DFT results

Calculations on AlPSeZn [Pmn2_1, #31] with a fit to the RPA's screening (on r2SCAN's bands) yield a range-separation parameter μ of 1.22 Å⁻¹.
Calculations on CaCu4Si3 [P4/mmm, #123] with r2SCAN meta-GGA yield a volume of 15 Å^3/atom.
Calculations on F4MgSn [C2, #5] with DD-RSH-CAM yield a calculated fundamental gap at the DD-RSH-CAM level of 6.18 eV.
Calculations on Ga2SeSi [I-42d, #122] with HSE06 hybrid DFT yield a calculated band gap of 1.8 eV.
With r2SCAN meta-GGA, we obtain for GdAsTe [Pnma] a shear modulus of elasticity of 45 GPa and a tensile modulus of 109 GPa.
With r2SCAN meta-GGA, we obtain for a (103)-oriented RuTi2V2 surface [I4/mmm, #139] a work function Φ of 3.9 eV.
Calculations on Mo16O64TiZr7 [C2/m, #12] with rev-vdW-DF2 yield an E_f of -2.5 eV per atom.
With r2SCAN meta-GGA, we obtain for YAP (yttrium monoaluminate) a particle elongation (Gibbs–Wulff construction) of 1.06, a Wulff shape flatness of 1.021, a Wulff area fraction of the main facet family of 52 %, a ⟨γ⟩_Wulff of 1.70 J/m², a formation energy ΔEf for a 5 nm crystallite of -3.500 eV per atom and a sphericity (Wulff construction) of 0.94.
Calculations on HfSc [P-6m2, #187] with GGA-PBEsol yield a volume of 22 Å^3/atom.
Calculations on the (10-12) surface of SrLaNi8B2 [P6/mmm] (no spin) with DFT-LDA yield a surface energy of 2.1 J/m².
Calculations on barium squarate [I4/mcm, #140] with r2SCAN+rVV10 yield a self-trapped hole (STH) level above Ev of 1.24 eV and a self-trapping energy EST of a hole of 0.532 eV.
Calculations on a (100)-oriented As4BeCdGe2 surface [I-4, #82] with r2SCAN meta-GGA yield an E_vac − E_VBM of 5.0 eV.
Calculations on ScGa2 [Imma] with r2SCAN+rVV10 yield a volume of 17 Å^3/atom. When it is measured, the volume is 18.06 Å³/atom (diffraction).
With RPBE, we obtain for the (110) surface of chalcopyrite MgSnAs2 [I-42d] a RPBE-calculated hydrogen adsorption energy ΔE_H* of 0.02 eV.
With r2SCAN meta-GGA, we obtain for Zr7Pd16Ga8Pb [Fm-3m] a magnetization M of 0.0 μ_B/atom.
With HSEsol, we obtain for Hg8Mg8Se32SnZn15 [P-4, #81] a volume of 25 Å^3/atom.
With r2SCAN+rVV10, we obtain for a (001)-oriented In2SSn surface [I-42d, #122] a surface energy of 0.6 J/m².
Calculations on a (101)-oriented Si3Ti4V surface [I4/mcm, #140] with the study of adsorption in BEEF-vdW (on RPBE's structures) yield a BEEF-vdW ensemble uncertainty in the H adsorption energy of 0.07 eV, a BEEF-vdW ensemble standard deviation of the OH adsorption energy of 0.26 eV and a BEEF-vdW ensemble uncertainty in the adsorption energy difference between H and OH of 0.20 eV.
With r2SCAN meta-GGA, we obtain for CaPt3 [Pm-3m, #221] a magnetization M of 0.0 μ_B/atom.
Calculations on O28PbSc8Si7 [Cm, #8] (non-spin-polarized) with r2SCAN0 yield an E_f of -3.3 eV per atom.
Calculations on sodium metaborate [R-3c, #167] with HSE06 hybrid DFT yield a calculated smallest direct band-gap energy Eg,dir of 6.07 eV.
With r2SCAN meta-GGA, we obtain for a (101)-oriented KNaNbO5Pr surface [P4/nmm, #129] a surface energy of 0.7 J/m².
With r2SCAN+rVV10, we obtain for Ag16Hg8Sn7MoSe32 [Cm] a volume of 27 Å^3/atom.
With r2SCAN meta-GGA, we obtain for CuCd2GaTe4 [I-42m] a density ρ of 5.79 g/cc, an E_hull (compound itself excluded from the hull) of 25 meV per atom and a cohesive energy per atom of 2.68 eV per atom.